Al₂SrO₄ [C2]; HSE06; calculated lowest direct bandgap 6.05 eV; vs experiment: Al2SrO4 (P21): band gap 6.5 eV
InSm₃S₆ [Pnnm]; HSE06 (remark: 4f levels left out); calculated lowest direct bandgap 1.75 eV; calculated Eg^SOC 1.72 eV
Al₂PbGe₂O₈ [P3̄]; HSE06; calculated lowest direct bandgap 5.26 eV
CdBi₂O₄ [P2/c]; HSE06; calculated lowest direct bandgap 2.27 eV; calculated Eg^SOC 2.13 eV